DFT results

With DD-r²SCANH, we obtain for tetragonal Li₁₀Mg₄O₉ (space group P4₂/nmc) a theoretical bandgap of 7.7 eV. With HSE06 hybrid DFT, we obtain for tetragonal MgZn₃Te₄ (space group P4̄m2) a theoretical Eg (direct) of 2.45 eV and a theoretical Eg^SOC of 2.15 eV. When MgZn3Te4 (alloy, F-43m) is measured, the band gap is 2.4 eV (UV-vis-NIR transmittance). With DFT (PBEsol), we obtain for AcHgBi2 (space group P4/nmm) a K0 of 56 GPa. Calculations on cubic V (space group Pm3̄m) (no spin) with r2SCAN meta-GGA yield a theoretical bandgap of 0.0 eV. Experimentally, V (Im-3m) has a band gap of 0 eV (a metal, no gap). Calculations on the trigonal Th₄Os₂I₃ (0001) surface (space group P3̄m1) with r²SCAN+rVV10 yield a specific surface energy of 0.1 J m-2. Calculations on the (100) surface of In3Al8Sb12As (space group P1) with r2SCAN meta-GGA (remark: may be polar) yield a specific surface energy of 0.6 J m-2. With band alignment (HSE06, as a correction to r²SCAN+rVV10), we obtain for the matlockite-type BiOI (0 0 1) surface a height of the HSE06 conduction band edge above the water reduction level at pH 7 of -0.40 eV, an E(O₂/H₂O) − EV (HSE06, pH 7) of 1.60 eV and a lower of the HER and OER driving forces at pH 7 for the most stable facet (HSE06) of -0.40 eV. Calculations on trigonal Fe₂Co₃Al (space group P3̄m1) with r2SCAN meta-GGA yield an atomic volume of 11 A^3/atom. With r2SCAN meta-GGA, we obtain for a neutral In vacancy (V_In) in orthorhombic Pm₂InTe (space group Cmcm) (remark: 4f moments left out) a change in total supercell magnetisation on introducing a vacancy of 0.00 Bohr magnetons. Calculations on triclinic Ba₃SrSb₂O₉ (space group P1̄) (no spin) with r2SCAN meta-GGA yield an atomic volume of 17 A^3/atom. Measurements on Ba3SrSb2O9 (P-1) find a volume of 16.27 Å³/atom (298 K, diffraction). With HSE06 hybrid DFT, we obtain for CuGa2AsS2 (space group I-4m2) a valence band complexity factor Nv*K* from HSE06 of 1.3, a HSE06 hole effective mass along the lightest direction of 0.60 m₀, a HSE06 hole effective mass along the heaviest direction of 0.77 m₀, a min[E_VB1(k) − E_VB2(k)] for the top two valence bands near the VBM (HSE06) of 0.03 eV, an assured Nv*K* for holes (HSE06) of 1.3 and an assured valence-band density of states effective mass at the HSE06 level of 0.77 m₀. Calculations on the (001) surface of Li2Ni4Si4O13 (space group P-1) with r²SCAN+U yield a valence band maximum below the vacuum level of 6.0 eV.